DFT results

Ba2CaNi3Sn3Ge6 [Fmm2]; SevenNet-l3i5 (machine-learned potential); transverse speed of sound in a polycrystal: 1.720 km/s; elastic Debye temperature: 205.9 K
In3Ga4P4As3 [R3m], neutral Ga vacancy (next to 4 As), 42-atom cell; r2SCAN meta-GGA (remark: doubtful: the moment doesn't fit the electron count, so bands are partly filled on this k-mesh); computed widest gap near the Fermi level: 0.473 eV; computed gap between filled and empty levels: 0.000 eV
Ti$_{8}$C$_{5}$ [R$\bar{3}$m, rhombohedral], Cl on the C site (site 2 of 3), 1-in-10 replacement; r2SCAN+SOC; density of states within about 0.4 eV of the Fermi level: 0.459 states/eV per atom
Cu$_{3}$CoTi$_{4}$ [I4mm, tetragonal]; HSE12s; density of states within about 0.4 eV of the Fermi level: 0.550 states/eV per atom
CuCoRu [P$\bar{3}$m1, trigonal]; GGA-PBEsol; lowest optical phonon at the zone centre (negative if imaginary): 65.10 cm⁻¹
ZnAgAu$_{6}$Ba$_{2}$ (010) surface [C2/m, monoclinic], thickness t = 13.8 Å; DFT-LDA; work function: 4.2 eV
TaSc$_{4}$P$_{5}$ [Immm, orthorhombic]; DFT-LDA; density of states within about 0.4 eV of the Fermi level: 0.307 states/eV per atom
Hf3Ti4C2N5 [R3m]; DFT-LDA; density of states within about 0.4 eV of the Fermi level: 0.336 states/eV per atom
Ga$_{4}$Zn$_{2}$Ag$_{5}$ (100) surface [C2/m, monoclinic], thickness t = 9.2 Å; HSE06 hybrid DFT; work function: 4.5 eV
Co$_{8}$MoTaTi$_{2}$ [Pmm2, orthorhombic], Zr on the Ti site (next to 12 Co, 2 Ta and 2 Ti), 1-in-4 replacement; GGA-PBEsol; density of states within about 0.4 eV of the Fermi level: 1.466 states/eV per atom; spin polarisation near the Fermi level: -8.77 %; largest spin moment on one atom: 0.361 μB
Ca2MgPt4Al3 [P-4m2], neutral Ca vacancy, 40-atom cell; r2SCAN meta-GGA; density of states within about 0.4 eV of the Fermi level: 0.364 states/eV per atom
IrPTe [P2$_{1}$/c, monoclinic]; GGA-PBEsol; hole mass (harmonic mean over directions): 0.351 m_e; shear modulus (Hill average): 92.83 GPa; Young's modulus (Hill average): 233.6 GPa; Poisson's ratio (Hill average): 0.258; longitudinal speed of sound in a polycrystal: 5.277 km/s
SrSiAs$_{2}$ (110) surface [I$\bar{4}$2d, tetragonal], thickness t = 5.0 Å; N12-SX; computed smallest direct gap: 1.976 eV
double perovskite Ba2YSbO6 [Fm-3m], La substituting for Y, 1 in 4; HSE06 hybrid DFT; substitution energy: 1.2 eV
rock-salt NbC [Fm-3m], Mn substituting for Nb, 1 in 16; r2SCAN meta-GGA; density of states within about 0.4 eV of the Fermi level: 0.388 states/eV per atom; spin polarisation near the Fermi level: 8.83 %; largest spin moment on one atom: 3.243 μB
Co3Ag3Cu [R3m], (11-20) surface, 6.7 Å film; GGA-PBEsol; magnetic moment: 0.7 μB per atom
Mo$_{4}$BiY$_{3}$N$_{12}$ [C2, monoclinic]; r2SCAN meta-GGA; onset of strong absorption (10 per μm): 2.083 eV; reflectance at 589 nm: 34.71 %; refractive index at 589 nm: 3.792; extinction coefficient at 589 nm: 0.520; refractive index at 193 nm: 2.174; extinction coefficient at 193 nm: 1.808
YSeF [P4/nmm, tetragonal]; SevenNet-0 (machine-learned potential); volume: 18 Å³ per atom; vs experiment: YSeF (Pnma): volume 21.28 Å³/atom (diffraction)
SnIrTiLi [F$\bar{4}$3m, cubic]; MACE-MPA-0 (machine-learned potential); volume: 16 Å³ per atom
BaMg4In8 [C2/m], neutral N interstitial, 26-atom cell, from the pure elements; HSE06 hybrid DFT (remark: doubtful: it includes the strain energy of another functional's geometry); formation energy: 0.6 eV
orthorhombic AlYO$_{3}$; BEEF-vdW; computed widest gap near the Fermi level: 5.792 eV; computed gap between filled and empty levels: 5.792 eV
MoTaS$_{3}$Se [P1, triclinic], W on the Mo site (next to 3 S and 3 Se), 1-in-4 replacement; HSE06 hybrid DFT; density of states within about 0.4 eV of the Fermi level: 0.326 states/eV per atom
SnSr$_{2}$O$_{4}$ [Cmce, orthorhombic], vanadium on the Sr site, x_V = 8.33%; HSE06 hybrid DFT; computed widest gap near the Fermi level: 2.206 eV; computed gap between filled and empty levels: 2.138 eV; net spin moment of the cell: 3 μB; vs experiment: undoped SnSr2O4 (Cmce): optical gap 4.6 eV (roughly, at an unstated temperature, by optical absorption)
TaMg$_{2}$N$_{3}$ (110) surface [C2/c, monoclinic], thickness t = 9.9 Å; r2SCAN+SOC (remark: doubtful: it includes the strain energy of another functional's geometry); surface energy: 1.6 J/m²